| Compound | Symmetry | expt. | Method | Remark | Result |
|---|---|---|---|---|---|
| β-zinc molybdate | - | ZnMoO4 (P-1): formation enthalpy -1.9687 eV/atom | HSE06 | - | E_form -1.79 eV/atom |
| Mg4ThN4 | I4/m | - | HSE06 | - | theoretical E_g (direct) 2.17 eV; bandgap calculated with spin–orbit coupling (SOC) 1.89 eV |
| orthorhombic MgPt3In5Te(010) surface | Fmm2 | - | PBEsol | - | specific surface energy 0.86 J/m² |
| monoclinic Li8CdSn4Te3S10 | C2 | - | HSE06 | - | theoretical E_g (direct) 2.84 eV; bandgap calculated with spin–orbit coupling (SOC) 2.74 eV |
| orthorhombic InAl2Sb3 | Cmc21 | - | r2SCAN | - | high-frequency dielectric constant ε_∞ (r2SCAN) 11.06 |
| hexagonal ScFe4Zn | P63mc | - | r2SCAN | - | E_form -0.02 eV/atom |
| orthorhombic SrAg2SiS4 | I222 | - | HSE06 with spin-orbit coupling | - | ΔE_g (smallest vertical gap minus band gap, HSE06 with SOC) 0.40 eV; SOC-induced band gap narrowing (HSE06) 0.01 eV |
| monoclinic SrLaMgTaO6(110) surface | P21 | - | r2SCAN | may be polar | specific surface energy 1.47 J/m² |
| layered lithium chromium oxide(10-14) surface | R-3m | - | r2SCAN | - | specific surface energy 1.25 J/m² |
| monoclinic Rb3LuH6 | P21/c | - | G₀W₀@r2SCAN | - | theoretical G₀W₀ quasiparticle band gap 5.87 eV |
| AlF3 | P-1 | AlF3 (R-3c): volume 10.92 Å³/atom (diffraction) | r2SCAN | - | volume per atom 10.9 A^3/atom |
| triclinic NaBa8Cu3(AsO4)7(SO4) | P1 | - | r2SCAN+U | - | shear modulus G 20 GPa; Young's modulus 54 GPa |
| monoclinic KNaGe2O5(001) surface | P21/c | - | r2SCAN | - | ionization potential 4.80 eV |
| rhombohedral Na2Th8(CN2)5N8 | R-3m | - | r2SCAN | - | volume per atom 16.2 A^3/atom |
| tetragonal TaNb(110) surface | P4/nmm | - | r2SCAN | - | work function Φ 4.70 eV |
| orthorhombic Hf2NbWC4 | Pmmn | - | r2SCAN | - | bulk elastic modulus 299 GPa |
| orthorhombic Bi2TeS2 | Pnma | - | HSE06 | - | theoretical E_g (direct) 0.95 eV |
| orthorhombic K2Li2CuGaSe4 | Ibam | - | the study of doping limits (r2SCAN, against HSE06's band edges) | - | p-type doping limit relative to the valence band maximum 0.28 eV; n-type doping limit below the CBM 1.40 eV |
| monoclinic niobium diantimonide (NbSb2) | C2/m | - | PBEsol | - | theoretical band gap 0.00 eV |
| rhombohedral Sr3Cd2As2Se2 | R-3m | - | r2SCAN+rVV10 | - | density ρ 5.31 g cm⁻³; energy above the convex hull of competing phases 1 meV/atom; energy of cohesion 3.72 eV/atom |
| tetragonal AgHg2InS4 | I-42m | - | r2SCAN | - | bulk elastic modulus 59 GPa |
| monoclinic Sc8Ti7N14 | C2/m | - | r2SCAN | - | shear modulus G 171 GPa; Young's modulus 410 GPa |
| cubic ZrCoNi4 | F-43m | - | r2SCAN | - | shear modulus G 97 GPa; Young's modulus 250 GPa |
| orthorhombic Lu2Ir3Al9 | Cmcm | - | r2SCAN | - | density ρ 8.56 g cm⁻³; energy above the convex hull of competing phases -97 meV/atom; energy of cohesion 5.37 eV/atom; density of states at the Fermi energy 0.30 per eV per atom |